DFT results

At the DFT (r2SCAN) level, orthorhombic Er₃Cu₂Ga₃ [Cmcm] shows a mean atomic volume of 19.3 Å³ per atom.

At the r2SCAN+U level, rhombohedral Sr₂ZnTeO₆ [R3̄] shows a mean atomic volume of 12.6 Å³ per atom.

At the r2SCAN+rVV10 level, RbGa(SeO4)2 [P321] shows a mean atomic volume of 15.0 Å³ per atom.

According to r2SCAN+rVV10, La5Bi3 [P63/mcm] has a mean atomic volume of 34.0 Å³ per atom.

At the DFT (r2SCAN) level, Ho2Hf2O7 [Fd-3m] shows a mean atomic volume of 12.8 Å³ per atom.

At the DFT (r2SCAN) level, monoclinic Cu₂MnTe₃ [P2₁/m] shows a mean atomic volume of 24.6 Å³ per atom.

According to r2SCAN+U, orthorhombic RbV(HPO₃)₂ [Cmc2₁] has a mean atomic volume of 13.2 Å³ per atom.

At the r2SCANh level, Cu2CdSiSe4 [Pmn21] shows a mean atomic volume of 22.4 Å³ per atom.

According to r2SCAN+D4, rhombohedral hafnium monochloride [R3̄m] has a mean atomic volume of 22.1 Å³ per atom.

According to DFT (r2SCAN), rhombohedral Ir₂ZrIn [R3̄m] has a mean atomic volume of 17.5 Å³ per atom.

When FeRh (Pm-3m) is measured, the volume is 13.41 Å³/atom (diffraction). At the DFT (r2SCAN) level, B2 iron rhodium [Pm3̄m] shows a mean atomic volume of 13.4 Å³ per atom.

According to DFT (r2SCAN), monoclinic Sm₂Dy₃Ge₄ [P2₁/c] has a mean atomic volume of 24.5 Å³ per atom.

At the DFT (r2SCAN) level, YScNi [P21/m] shows a mean atomic volume of 21.2 Å³ per atom.

At the DFT (r2SCAN) level, cubic Zn₂Si₃O₈ [P4₃32] shows a mean atomic volume of 9.5 Å³ per atom.

According to r2SCAN+rVV10, monoclinic Cd₃Te₂Se [Cc] has a mean atomic volume of 32.4 Å³ per atom.

At the DFT (r2SCAN) level, orthorhombic TaPt [Pmma] shows a mean atomic volume of 16.2 Å³ per atom.